DFT (PBEsol) run on Co5PtNi2 (I4/mmm, tetragonal) finished: volume = 11.1 Å³/atom
r2SCAN+D3(BJ) run on Ga2BPAs2 (Imm2, orthorhombic), +2% biaxial strain in the (001) plane finished: volume = 18.9 Å³/atom
MACE-MPA-0 (machine-learned potential) run on MnNi6Ga (P-6m2, hexagonal) finished: volume = 11.4 Å³/atom
r2SCAN+SOC run on Cu7Tl (Fm-3m, cubic) finished: volume = 13.0 Å³/atom
r2SCAN+D3(BJ) run on C2H8N2 (P21/c, monoclinic) finished: volume = 6.8 Å³/atom; vs experiment: volume = 7.04 Å³/atom (296 K, diffraction)
EAM (force field) run on ZrPt6Ag (P4/mmm, tetragonal) finished: volume = 16.1 Å³/atom
DFT (PBEsol) run on Pd7PbP2 (I4/mmm, tetragonal) finished: volume = 15.5 Å³/atom
r2SCAN meta-GGA run on CaGa2Se2Te2 (Cccm, orthorhombic) finished: volume = 28.9 Å³/atom
DFT-LDA run on Bi4Sb3Se (Pm, monoclinic) finished: volume = 30.3 Å³/atom
DFT (PBEsol) run on KErO2 (R-3m, rhombohedral), +1.6% uniaxial strain along [0001] (remark: doubtful: the cells may be in different spin or electronic states, so their differences needn't come from the stated change) finished: volume = 15.6 Å³/atom; vs experiment: unstrained KErO2 (R-3m): volume = 15.78 Å³/atom (diffraction)
r2SCAN+D3(BJ)-ATM run on C3H9BrSn (P21/m, monoclinic) finished: volume = 12.3 Å³/atom
PET-OMat-S (machine-learned potential) run on tetragonal BaMoO4, -3% biaxial strain in the (001) plane finished: volume = 16.9 Å³/atom; vs experiment: unstrained BaMoO4 (I41/a): volume = 16.67 Å³/atom (298 K, diffraction)
PET-OMat-S (machine-learned potential) run on La2Cu3Sn6 (I4mm, tetragonal) finished: volume = 24.2 Å³/atom
MACE-MPA-0 (machine-learned potential) run on MgCd3S4 (P21/m) finished: volume = 20.1 Å³/atom
r2SCAN+rVV10 run on LaScAl2O6 (P4/mmm, tetragonal), at 6 GPa finished: volume = 9.8 Å³/atom
r2SCAN meta-GGA run on MgSn5Se6 (C2/m) finished: volume = 26.5 Å³/atom